First-principles data

gamma-MoC in #187, (11-20) slab, 7.2 Å slab by GGA-PBEsol => electron work function 4.30 eV; vs measured: MoC (phase not stated): work function = 3.8 eV
Bi3Se4 in #166 by PBE+D3(BJ) => lattice parameter along the a axis 4.326 angstrom, unit-cell parameter c 36.77 angstrom; vs measured: a = 4.29, c = 41.1 Å
CdFeO2 in I4122 by GGA-PBE => calculated density 6.108 g/cm³, mean NN distance 2.002 angstrom, lattice parameter along the a axis 4.548 angstrom, unit-cell parameter c 10.53 angstrom, mean interatomic distance between iron and its 4 nearest neighbouring atoms 1.903 angstrom, mean interatomic distance between cadmium and its 4 nearest neighbouring atoms 2.297 angstrom
LiBaBi in #187, (11-20) slab, 9.7 Å slab by PBE+rVV10L => ionization energy 2.83 eV
Ni2AuSn in #225, (110) slab, 6.5 Å slab by GGA-PBE => DOS near EF (about ±0.2 eV) 0.618 states/eV per atom
CaPbHfTiO6 in #6 by MACE-MPA-0 (machine-learned potential) => mean atomic volume 13.5 Å3/atom
H4NF in P63mc, C substituting for N, 1 in 6 by LAK (remark: doubtful: it includes the strain energy of another functional's geometry) => substitution energy E_sub 4.25 eV
Ba2ZrSnO6 in P4/mmm, Sr substituting for Ba, 1 in 6 by HSE06@PBE => calculated maximum gap around the Fermi energy 4.108 eV, calculated ε(lowest unoccupied) − ε(highest occupied) 4.108 eV; vs measured: undoped BaZr0.5Sn0.5O3 (alloy, Pm-3m): band gap = 4.2 eV (UV-vis diffuse reflectance at room temperature)